Calculated properties

Formula	Space group	System	Method	Remark	Result	experiment
Ga2InN2Sb	Imm2, #44	+1% biaxial strain parallel to (001)	DFT-PBEsol	-	D(E) averaged from about 0.2 eV below to about 0.2 eV above EF 0.195 states/eV per atom; average in-plane normal stress (+ tensile, − compressive) 1.431 GPa	-
O2W	Fm-3m, #225	at p = 6 GPa	DFT-PBEsol	-	D(E) averaged from about 0.2 eV below to about 0.2 eV above EF 1.369 states/eV per atom; Fermi-surface average of vF 2.186 10⁵ m/s	-
ordered AuCl0.5I0.5	Amm2, #38	-	rev-vdW-DF2	-	D(E) averaged from about 0.2 eV below to about 0.2 eV above EF 0.152 states/eV per atom; Fermi-surface average of vF 4.754 10⁵ m/s	-
O2SSnTi	P4/mmm, #123	-	optB88-vdW	-	D(E) averaged from about 0.2 eV below to about 0.2 eV above EF 0.078 states/eV per atom	-
AgCuInSn	P3m1, #156	+3% biaxial strain parallel to (10-10)	DFT (LDA)	-	D(E) averaged from about 0.2 eV below to about 0.2 eV above EF 0.368 states/eV per atom; Fermi-surface average of vF 9.594 10⁵ m/s; E(ε) − E(0) 12.75 meV atom⁻¹; average in-plane normal stress (+ tensile, − compressive) 3.272 GPa	-
AuPdSn8	C222, #21	-3% biaxial strain parallel to (100)	DFT-PBE	doubtful	D(E) averaged from about 0.2 eV below to about 0.2 eV above EF 0.429 states/eV per atom; E(ε) − E(0) 13.07 meV atom⁻¹	-
TiTaS2Te2	-	sheet, -1% biaxial strain in its plane	DFT (LDA)	-	D(E) averaged from about 0.2 eV below to about 0.2 eV above EF 0.607 states/eV per atom; E(ε) − E(0) 2.029 meV atom⁻¹; average in-plane stress σ2D (+ tensile, − compressive) -0.887 N/m	-
L12 FeNi3	Pm-3m, #221	-	DFT-r2SCAN	-	D(E) averaged from about 0.2 eV below to about 0.2 eV above EF 0.600 states/eV per atom; Fermi-surface average of vF 3.813 10⁵ m/s; spin polarization P close to the Fermi level -58.02 %; maximum site-projected spin moment 3.191 μ_B	ordered moment 2.97 μB (for Fe, neutron diffraction)